Calculated properties

* cubic CsPbF3 (space group Pm-3m), +0.5% uniaxial strain along [111]: MACE-MPA-0 (machine-learned potential) atomic volume 24 Å3/atom [observed: unstrained CsPbF3 (Pm-3m): volume = 21.77 Å³/atom (diffraction)]
* Pb₃Cd₃S₂Se₄ (space group P4mm, tetragonal): PET-OMat-S (machine-learned potential) ΔE_f -0.5 eV atom⁻¹
* CoCl2, sheet, +1.5% uniaxial strain along a shortest lattice vector, other dimensions held: DFT (PBEsol) mean nearest-neighbour distance 2.383 Å, thickness excluding van der Waals radii 2.644 Å, shortest center-to-vertex distance in the Co coordination polyhedron 2.383 Å, longest Co bond length in the first coordination shell 2.393 Å
* WReS₃Se (space group P3m1, trigonal): PBE+D3(BJ) electronic density of states near the Fermi level (within about 0.2 eV) 0.480 states/eV per atom, electron spin polarization in an energy window around E_F 15.85 %, maximum local spin moment 0.415 μ_B
* HfNb₂VC₄ (space group R3m, rhombohedral), +1% biaxial strain in the (0001) plane: MACE-MPA-0 (machine-learned potential) atomic volume 11 Å3/atom
* Ag (space group Im-3m): optB88-vdW ⟨v_F⟩ 14.03 10⁵ m/s, C11 81.15 GPa, C12 88.81 GPa, C44 52.99 GPa
* orthorhombic tridymite (SiO2) (space group C2221), +1.5% uniaxial strain along [100], other dimensions held: mBJ calculated minimum direct energy gap 8.746 eV [observed: unstrained SiO2 (P42/mnm): optical gap = 8.75 eV (single crystal, 290 K, optical absorption threshold)]
* Mo4S3Se5 (space group P3m1): PBE+D3(BJ) calculated minimum direct energy gap 0.956 eV
* Te₁₁Se (space group C2, monoclinic), -2% biaxial strain in the (001) plane: DFT (PBEsol) unit-cell parameter a 14.73 Å, cell length b 8.756 Å, c-axis length 5.786 Å, D_calc 6.603 g/cc, mean nearest-neighbour distance 2.840 Å, shortest center-to-vertex distance in the Te coordination polyhedron 2.697 Å
* manganese dichloride (space group C2/m, monoclinic), +1% uniaxial strain along [100]: vdW-DF-cx maximum local spin moment 4.569 μ_B, strain-induced change in total energy 0.327 meV/atom, uniaxial tensile stress (negative in compression) 0.476 GPa
* MgPt₂In₃ (space group R3m, rhombohedral): WC ΔE_f -0.5 eV atom⁻¹
* NaCuGa2O4 (space group P-6m2): r2SCAN meta-GGA (remark: doubtful: it includes the strain energy of another functional's geometry) ΔE_f -1.6 eV atom⁻¹
* lanthanum scandate (space group P3̄m1, trigonal): mBJ calculated electronic band gap 4.0 eV [observed: LaScO3 (Pnma): band gap = 6.0 eV (onset of optical conductivity)]
* ordered Sn₀.₂₅Ge₀.₇₅Se (space group Pm, monoclinic), +1.5% uniaxial strain along [010]: rev-vdW-DF2 strain-induced change in total energy 0.830 meV/atom, uniaxial tensile stress (negative in compression) 0.725 GPa
* NbWS₂Se₂, two-dimensional crystal, +3% biaxial strain in its plane: DFT (PBEsol) electronic density of states near the Fermi level (within about 0.2 eV) 0.462 states/eV per atom, strain-induced change in total energy 24.36 meV/atom, avg. in-plane σ_2D (tension > 0) 4.043 N/m
* HfTaGe₂Si₂ (space group C2, monoclinic): MACE-MPA-0 (machine-learned potential) (remark: without LO-TO splitting) maximum zone-center phonon frequency (no LO-TO splitting) 308 1/cm